gray elemental selenium, pressure: 2 GPa / PBE+D3 / average volume per atom: 24 A^3/atom [expt.: Se (P3121) at ambient pressure: volume = 26.10 Å³/atom (diffraction)]
Mg₄GeSiO₈ (space group No. 156), under uniaxial strain of +1.6% in the [0001] direction / DFT (PBEsol) / average volume per atom: 11 A^3/atom
HfZrN₂ (space group No. 123), (001) biaxial strain, ε = +0.8% / DFT (r2SCAN) / average volume per atom: 12 A^3/atom
BaSrHf₂O₆ (space group No. 38), (001) biaxial strain, ε = +2% / DFT-LDA / average volume per atom: 14 A^3/atom
BaSrZr₂O₆ (space group No. 225), (111) biaxial strain, ε = +0.8% / PET-MAD-S 1.6 (machine-learned potential) / average volume per atom: 15 A^3/atom
6H-carborundum (space group No. 186) / Vashishta (force field) / average volume per atom: 10 A^3/atom [expt.: volume = 10.36 Å³/atom (6-layer polytype, diffraction)]
antifluorite Mg2Sn (space group Fm-3m) / DFT (r2SCAN) / average volume per atom: 26 A^3/atom [expt.: volume = 25.80 Å³/atom (diffraction)]
VSi (space group No. 225) / DFT-LDA / average volume per atom: 14 A^3/atom
WMoIrPt (space group No. 25), under uniaxial strain of +1% in the [001] direction / DFT (PBE) / average volume per atom: 15 A^3/atom
hcp zinc metal (space group No. 194) / vdW-DF2 / average volume per atom: 16 A^3/atom [expt.: volume = 15.21 Å³/atom (diffraction)]
aluminium (Al) (space group No. 225), starting from the R3̄m structure / optB88-vdW / average volume per atom: 17 A^3/atom [expt.: volume = 16.60 Å³/atom (diffraction)]
ZrTi₂N₃ (space group No. 71), (001) biaxial strain, ε = -0.5% / PET-OMAD-S (machine-learned potential) / average volume per atom: 10 A^3/atom
MgTiNi₂Bi₂ (space group No. 160) / DFT (PBEsol) / average volume per atom: 19 A^3/atom
Co₃Pd₂Ge₂Si₃ (space group No. 65) / DFT (PBEsol) / average volume per atom: 13 A^3/atom
β-trigermanium tetranitride / r2SCAN+D3(BJ) / average volume per atom: 12 A^3/atom
Ba₂LaIrO₆ (space group No. 148) / DFT (PBE) / average volume per atom: 16 A^3/atom
HfSn₃O₈ (space group No. 47), pressure: 1.5 GPa / PET-OMAD-S+D3(BJ) (machine-learned potential) / average volume per atom: 11 A^3/atom
PtNiCu (space group No. 156) / EAM (force field) / average volume per atom: 12 A^3/atom
FeCoPdNi (space group Pmmm), -2% uniaxial strain along [100] / MACE-MPA-0 (machine-learned potential) / average volume per atom: 12 A^3/atom
GST-124 (GeSb₂Te₄) (space group No. 166), (0001) biaxial strain, ε = +1% / WC / average volume per atom: 30 A^3/atom
HgZnS₂ (space group No. 156), (101̄0) biaxial strain, ε = -1% / PET-OMAD-S+D3(BJ) (machine-learned potential) / average volume per atom: 21 A^3/atom
NbCoCu (space group No. 74), under uniaxial strain of -2.4% in the [001] direction / DFT (PBEsol) / average volume per atom: 13 A^3/atom
Ni₂HfMnO₆ (space group No. 146) / PET-OMat-S (machine-learned potential) (remark: not the ground state) / average volume per atom: 11 A^3/atom
MgZn4O5 (space group Cm), +1% biaxial strain in the (100) plane / rigid-ion Morse (force field) / average volume per atom: 12 A^3/atom